WSeTe (space group Pnnm), sheet, 2 layers
functional: GLLB-SC
calculated energy gap: 1.64 eV

GaAl<sub>3</sub>B<sub>2</sub>As<sub>6</sub> (space group Cm, no. 8)
functional: PBE
lattice parameter along the a axis: 12.82 angstrom
lattice constant b: 3.826 angstrom
c lattice constant: 10.97 angstrom

MoP (space group P3m1, no. 156), As<sub>P</sub> center, 1 in 18
functional: PBE
energy of substitution: 1.03 eV

CuAu-I-type Ga<sub>2</sub>SbAs
functional: CHGNet 0.3.0 (machine-learned potential)
K<sub>0</sub>: 39 GPa

Al<sub>4</sub>InGaN<sub>6</sub> (space group Cm, no. 8)
functional: PBEsol
volume per atom: 11.3 Å3/atom

SrMg<sub>2</sub>As<sub>2</sub> (space group P-3m1, no. 164), neutral V<sub>As</sub> center, under -3% of biaxial strain in the (0001) plane (on the ordered crystal's own axes), 30-atom cell
functional: PBE
remark: doubtful
net μ<sub>spin</sub> per cell: 0.333 μB
highest spin magnetic moment among all atomic sites: 0.009 μB

Fe, slab model of the (0001) surface, about 10 Å thick, with Ni for the outermost Fe
functional: PBE
remark: doubtful
DOS within ~0.2 eV of E<sub>F</sub>: 1.472 states/eV per atom
degree of spin polarisation around E<sub>F</sub>: -17.61 %
highest spin magnetic moment among all atomic sites: 1.464 μB

WMoGeSi<sub>3</sub> (space group Pm, no. 6)
functional: PET-MAD-S 1.6 (machine-learned potential)
formation energy: -0.27 eV per atom

AlGaZnO<sub>4</sub> (space group Cm, no. 8)
functional: PBEsol
volume per atom: 10.3 Å3/atom

Al<sub>2</sub>CO(11-20) surface (space group P-6m2, no. 187), 3.4 Å film
functional: LDA
mean nearest-neighbour distance: 1.887 angstrom
film thickness (nucleus to nucleus): 2.349 angstrom
shortest interatomic distance: 1.855 angstrom

HfSiC2 (space group P3m1)
functional: HSE06@PBE
calculated largest energy gap near the Fermi level: 1.377 eV
calculated ε(lowest unoccupied) − ε(highest occupied): 1.377 eV

ScN, slab model of the (001) surface, about 14 Å thick, with Ti for the outermost Sc
functional: PBE
magnetic moment per atom: 0.01 μ_B/atom

K<sub>2</sub>Se (space group I4/mmm, no. 139), P<sub>Se</sub> center, under +1.5% of biaxial strain in the (001) plane, 1 in 8
functional: r²SCAN+D3(BJ)
remark: doubtful: it includes the strain energy of another functional's geometry
energy of substitution: 3.39 eV

GeSnC<sub>2</sub>(11-20) surface (space group R3m, no. 160), 3.4 Å film
functional: PBEsol
remark: doubtful: it includes the strain energy of another functional's geometry
surface energy γ: 1.04 J/m^2

PtSeTe(11-20) surface (space group P3m1, no. 156), 5.9 Å film
functional: PBE
mean nearest-neighbour distance: 2.538 angstrom
film thickness (nucleus to nucleus): 3.697 angstrom
shortest interatomic distance: 2.451 angstrom

NbAs<sub>2</sub> (space group C2/m, no. 12)
functional: PBEsol
volume per atom: 17.7 Å3/atom
measured: volume = 18.01 Å³/atom (295 K, diffraction)

Cd<sub>3</sub>SSe<sub>2</sub>(001) surface (space group Immm, no. 71), 5.9 Å film
functional: HSE06
calculated energy gap: 0.00 eV

TiSi, (100) film, about 10 Å thick, with V for the outermost Si
functional: PW91
DOS within ~0.2 eV of E<sub>F</sub>: 1.020 states/eV per atom

SrCaTiRuO<sub>6</sub> (space group Pmmm, no. 47)
functional: r²SCAN+rVV10
remark: doubtful: it includes the strain energy of another functional's geometry
formation energy: -2.80 eV per atom

Pt<sub>3</sub>Au (space group Cmmm, no. 65), Ag<sub>Pt</sub> center (next to 2 Au and 10 Pt), 4.17% Ag
functional: PBEsol
lattice parameter along the a axis: 5.583 angstrom
lattice constant b: 7.963 angstrom
c lattice constant: 2.789 angstrom
average distance from the dopant site to its 12 nearest neighbors: 2.809 angstrom
relative change in volume per atom: 0.255 %

NaLiNb<sub>4</sub>O<sub>10</sub> (space group C2/m, no. 12)
functional: SevenNet-l3i5 (machine-learned potential)
volume per atom: 12.7 Å3/atom

Hf2S2SeTe (space group Pm), sheet, 1 layer
functional: r2SCAN
E<sub>vac</sub> − E<sub>VBM</sub>: 5.17 eV

IrPt3Si4 (space group Pm), neutral Si vacancy (site 4 of 4), 32-atom cell, from the pure elements
functional: r2SCAN
formation enthalpy: 1.69 eV

RuRhAl<sub>2</sub> (space group P4/mmm, no. 123)
functional: SevenNet-0 (machine-learned potential)
formation energy: -0.93 eV per atom